| Compound | Space group | Case | experiment | Theory | Calculated band gap [eV] |
|---|---|---|---|---|---|
| rock-salt KBr | No. 225 | under 6 GPa pressure | KBr (Fm-3m) at ambient pressure: band gap = 7.4 eV | GW (G0W0@LDA) | 7.6 |
| zinc-blende ZnO | - | (001) in-plane biaxial strain of -2% | unstrained ZnO (zinc blende, F-43m): band gap = 3.27 eV | PBE0@PBE | 3.2 |